{"compound": "Li4BeN2", "space_group": "R-3m", "method": "r²SCAN", "electronic permittivity by r2SCAN": 4.27}
{"compound": "Mn7S2Cl10", "space_group": "P2/m", "method": "r²SCAN+U+rVV10", "remark": "the magnetic order is undecided", "net moment [μB/atom]": 1.32}
{"compound": "cesium iron fluoride Cs2FeF7", "space_group": "I4/mmm", "method": "r²SCAN+U", "volume [Å³/atom]": 18.0}
{"compound": "KSr2GdTe4", "space_group": "I4/mmm", "method": "r²SCAN+rVV10", "net moment [μB/atom]": 0.00}
{"compound": "Na3TaTe4", "space_group": "P-43m", "method": "r²SCAN", "density [g/cm³]": 2.93, "energy above competing phases [meV/atom]": 41, "cohesive energy [eV/atom]": 3.29}
{"compound": "potassium niobium vanadium fluoride KNbVF6", "space_group": "Pmmm", "method": "r²SCAN+U+rVV10", "largest atomic moment [μB]": 2.25, "magnetisation [T]": 0.00, "lead of parallel spins over the best other order [meV per magnetic atom]": -29}
{"compound": "scandium copper germanide ScCuGe", "space_group": "R3m", "method": "r²SCAN", "density [g/cm³]": 6.07, "energy above competing phases [meV/atom]": 25, "cohesive energy [eV/atom]": 4.62, "states at Fermi level [per eV per atom]": 0.13}
{"compound": "tantalum dioxychloride", "space_group": "P4/mmm", "method": "r²SCAN+rVV10", "density [g/cm³]": 5.20, "energy above competing phases [meV/atom]": 31, "cohesive energy [eV/atom]": 6.50}
{"compound": "lutetium copper silicide LuCuSi", "space_group": "P6_3/mmc", "method": "r²SCAN", "energy of formation [eV/atom]": -0.69}
{"compound": "lithium metaarsenate", "space_group": "R3c", "method": "r²SCAN", "volume [Å³/atom]": 8.5, "measured": "LiAsO3 (R-3): volume 9.48 Å³/atom (diffraction)"}
{"compound": "KCrVO6", "space_group": "P-1", "method": "PBEsol", "net moment [μB/atom]": 0.00}
{"compound": "C1 N3 Ta4", "space_group": "R3m", "method": "r²SCAN", "energy of formation [eV/atom]": -1.08}